First-principles data

niobium molybdenum chromium carbide (NbMoCr3C2) (Cm, No. 8), -2% uniaxial strain along [001] by HSEsol (remark: doubtful: the average over energy may be far from the value at the Fermi level itself, and can even change the other way) -> density of states within about 0.2 eV of the Fermi level 0.404 states/eV per atom
MnCo3Ga4 intermetallic (P4/mmm, No. 123) by GGA-PBEsol -> theoretical band gap 0.0 eV
BaAgNaSe2 (Cmme) by HSE12+SOC -> bulk modulus 35 GPa
C2ClNO (P-1), at 0.5 GPa by GLLB-SC (remark: doubtful) -> hole mass (harmonic mean over directions) 5.521 m_e
V4WC4P (R-3m, No. 166) by HSE06 -> volume 10 Å³/atom
C5H3I2N (Fmm2, No. 42) by HSE06+D3 -> mean electron mass 0.88 m_e
Cs2PbTe2 (Ibam) by r²SCAN -> theoretical band gap 1.9 eV
rubidium telluride (RbTe) (Pbam, No. 55) by GGA-PBEsol -> lattice constant a 5.727 Å, lattice constant b 10.92 Å, lattice constant c 4.852 Å, density 4.662 g/cm³, mean distance to the nearest neighbour 3.185 Å, shortest distance from Rb to its first shell of neighbours 3.528 Å; vs experiment: a = 11.151, b = 5.854, c = 4.821 Å (Rietveld refinement of powder diffraction data, on the paper's own axes)